DFT results

| Compound | Symmetry | measured | Functional | Volume per atom [Å³/atom] |
|---|---|---|---|---|
| V3PtN | Pm-3m | - | BEEF-vdW | 12.2 |
| PtLi | #59 | PtLi (P-6m2): volume 13.62 Å³/atom (diffraction) | SCAN+rVV10 | 13.6 |